{"compound": "PbCaTi2O6", "space_group": "Pmm2", "method": "MACE-MPA-0 (machine-learned potential)", "remark": "doubtful: it relaxed to a cell whose proportions differ from the given one's by over 8%", "lowest optical phonon at the zone centre (negative if imaginary) [cm⁻¹]": 76.81}
{"compound": "AlGa3In3Sb7", "space_group": "R3m, no. 160", "method": "DFT-PBE", "volume [Å³/atom]": 33}
{"compound": "RuLaBa2O6", "space_group": "P-1, no. 2", "system": "uniaxial [100] strain of -1%", "method": "SevenNet-0 (machine-learned potential)", "volume [Å³/atom]": 16, "expt.": "unstrained RuLaBa2O6 (P-1): volume = 15.59 Å³/atom (diffraction)"}
{"compound": "Ge3Si5", "space_group": "Amm2", "method": "PBE0", "computed band gap [eV]": 1.5}